1. tetragonal CaHg$_{2}$Sb$_{2}$ [I4/mmm, no. 139], at 8 GPa: PET-MAD-S 1.6 (machine-learned potential) (remark: doubtful: it relaxed to a cell whose proportions differ from the given one's by over 8%) V/N 25 Å3/atom
2. rhombohedral ScGaO$_{3}$ [R32, no. 155]: SevenNet-l3i5 (machine-learned potential) V/N 11 Å3/atom
3. α-quartz silicon dioxide, +1.5% uniaxial strain along [0001]: PBEsol V/N 13 Å3/atom [expt.: unstrained SiO2 (P3221): volume = 12.55 Å³/atom (diffraction)]
4. rhombohedral HgCdTe$_{2}$ [R3m, no. 160]: PET-OMat-S+D3(BJ) (machine-learned potential) V/N 35 Å3/atom
5. rhombohedral SnGe [R3m, no. 160], +1.5% biaxial strain in the (0001) plane: PBEsol V/N 29 Å3/atom
6. SnPtS4 [P2/m], at 2 GPa: PBE+D3(BJ) V/N 19 Å3/atom
7. cubic AlB$_{3}$N$_{4}$ [P$\bar{4}$3m, no. 215]: PBEsol V/N 7 Å3/atom
8. MgCd2Se3 [P63mc]: PBE V/N 29 Å3/atom
9. Au [Im-3m]: PBEsol V/N 17 Å3/atom [expt.: Au (Fm-3m): volume = 16.96 Å³/atom (diffraction)]
10. tetragonal GaAl$_{3}$N$_{4}$ [P$\bar{4}$m2, no. 115], at 15 GPa: PBEsol+D3 V/N 10 Å3/atom
11. trigonal MnNiSbI [P3m1, no. 156]: PBEsol V/N 20 Å3/atom
12. monoclinic dimolybdenum trisulfide [P2$_{1}$/m, no. 11], -1.2% biaxial strain in the (100) plane: PBE V/N 16 Å3/atom [expt.: unstrained Mo2S3 (P21/m): volume = 16.48 Å³/atom (diffraction)]
13. rhombohedral Ga$_{2}$SeS [R3m, no. 160]: PBE+D3 V/N 23 Å3/atom
14. WC-type hafnium monosulfide [P$\bar{6}$m2, no. 187]: AM05 V/N 17 Å3/atom
15. wurtzite AlAs [P63mc]: GFN1-xTB (tight binding) V/N 22 Å3/atom [expt.: AlAs (F-43m): volume = 22.67 Å³/atom (diffraction)]
16. PbAs2O6 [P-31m]: vdW-DF V/N 14 Å3/atom